Task: estimate the HSE06 result for MnTiO3 (space group Cmcm).
Answer: max abs(m) in Mn atomic spheres 4.01 Bohr magnetons
Experimentally, MnTiO3 (R-3) has an ordered moment of 4.55 μB (powder, for Mn, 4.2 K, neutron diffraction).

Q: What does HSE06 give for Ba3NiSb2O9 (space group P63/mmc)?
A: The max abs(m) in Ni atomic spheres is 1.75 Bohr magnetons.

Task: estimate the HSE06 result for Mn3O2F4 (space group No. 5).
Answer: max abs(m) in Mn atomic spheres 4.09 Bohr magnetons and max abs(m) in F atomic spheres 0.11 Bohr magnetons

Q: What does HSE06 give for Fe3O2F4 (space group No. 12)?
A: The max abs(m) in Fe atomic spheres is 4.02 Bohr magnetons and the max abs(m) in O atomic spheres is 0.20 Bohr magnetons.

Q: What does HSE06 give for Fr2NbI2Br4 (space group I4/mmm)?
A: The max abs(m) in Nb atomic spheres is 0.69 Bohr magnetons.

Q: What does HSE06 give for Cr2AlSi3 (space group P4mm)?
A: The max abs(m) in Cr atomic spheres is 0.99 Bohr magnetons.

Q: What does HSE06 give for TcLi2O4 (space group No. 122)?
A: The max abs(m) in Tc atomic spheres is 0.43 Bohr magnetons.

Task: estimate the HSE06 result for PbFeBrCl4 (space group P-1).
Answer: max abs(m) in Fe atomic spheres 3.92 Bohr magnetons and max abs(m) in Cl atomic spheres 0.16 Bohr magnetons

Q: What does HSE06 give for VPbKCl6 (space group No. 149)?
A: The max abs(m) in V atomic spheres is 1.76 Bohr magnetons.

Task: estimate the HSE06 result for CuRhS2O8 (space group No. 12).
Answer: max abs(m) in Cu atomic spheres 0.28 Bohr magnetons and max abs(m) in Rh atomic spheres 0.26 Bohr magnetons

Task: estimate the HSE06 result for C7H8CuN4S2 (space group No. 2).
Answer: max abs(m) in Cu atomic spheres 0.59 Bohr magnetons

Q: What does HSE06 give for IrBiSr2O6 (space group No. 14)?
A: The max abs(m) in Ir atomic spheres is 0.91 Bohr magnetons and the max abs(m) in O atomic spheres is 0.14 Bohr magnetons.

Q: What does HSE06 give for Mn3Co2O8 (space group No. 31)?
A: The max abs(m) in Mn atomic spheres is 2.60 Bohr magnetons and the max abs(m) in Co atomic spheres is 2.59 Bohr magnetons.

Task: estimate the HSE06 result for V3ScRb2F12 (space group No. 166).
Answer: max abs(m) in V atomic spheres 2.02 Bohr magnetons

Task: estimate the HSE06 result for FeMg2SbO6 (space group No. 146).
Answer: max abs(m) in Fe atomic spheres 4.03 Bohr magnetons and max abs(m) in O atomic spheres 0.12 Bohr magnetons

Q: What does HSE06 give for Sr2IO6 (space group No. 128)?
A: The max abs(m) in O atomic spheres is 0.24 Bohr magnetons.

Task: estimate the HSE06 result for CoAl2O4 (space group Fd-3m).
Answer: max abs(m) in Co atomic spheres 2.51 Bohr magnetons
As measured, it has an ordered moment of 1.9 μB (spinel, for Co, 3 K, neutron powder diffraction).

Q: What does HSE06 give for CoCu2Br4 (space group No. 121)?
A: The max abs(m) in Co atomic spheres is 2.60 Bohr magnetons.

Q: What does HSE06 give for CrAg2F5 (space group No. 71)?
A: The max abs(m) in Cr atomic spheres is 2.42 Bohr magnetons.

Task: estimate the HSE06 result for MgFeRhO4 (space group P4122).
Answer: max abs(m) in Fe atomic spheres 3.83 Bohr magnetons and max abs(m) in O atomic spheres 0.15 Bohr magnetons

Task: estimate the HSE06 result for C12H12CuN4O4 (space group No. 15).
Answer: max abs(m) in Cu atomic spheres 0.74 Bohr magnetons

Q: What does HSE06 give for CrNa2KO4 (space group No. 23)?
A: The max abs(m) in Cr atomic spheres is 0.79 Bohr magnetons.

Task: estimate the HSE06 result for Rb2Ag2F7 (space group P-1).
Answer: max abs(m) in Ag atomic spheres 0.29 Bohr magnetons and max abs(m) in F atomic spheres 0.10 Bohr magnetons

Task: estimate the HSE06 result for RbO4 (space group No. 64).
Answer: max abs(m) in O atomic spheres 0.46 Bohr magnetons